Computed values

DD-PBE0 gives LiO4Cl in I-42m a computed band-gap energy of 10.89 eV.

HSE06 predicts that GaAl3As4 in P3m1 has a computed band-gap energy of 1.98 eV. Experiment gives Ga0.25Al0.75As (alloy, F-43m) a band gap of 2.0 eV (300 K, indirect, Schottky barrier photoresponse).

PBEsol+D3(BJ) gives chalcopyrite ZnSiAs2 a computed band-gap energy of 0.97 eV. In the lab, ZnSiAs2 (I-42d) shows a band gap of 1.7 eV.

DSH gives GaAlBP3 in P3m1 (biaxial ε_∥ = +0.75%, (0001) plane) a computed band-gap energy of 1.81 eV.

r2SCAN gives MgIn2GeN4 in I-42m (biaxial ε_∥ = -1.5%, (100) plane) a computed band-gap energy of 1.25 eV.

TPSSh predicts that ZrTiSnS6 in P3m1 has a computed band-gap energy of 1.09 eV.

PBEsol+DMFT predicts that VAlB in Cmcm has a computed band-gap energy of 0.00 eV.

LDA+SOC predicts that NiCuTe in F-43m (at 15 GPa) has a computed band-gap energy of 0.00 eV.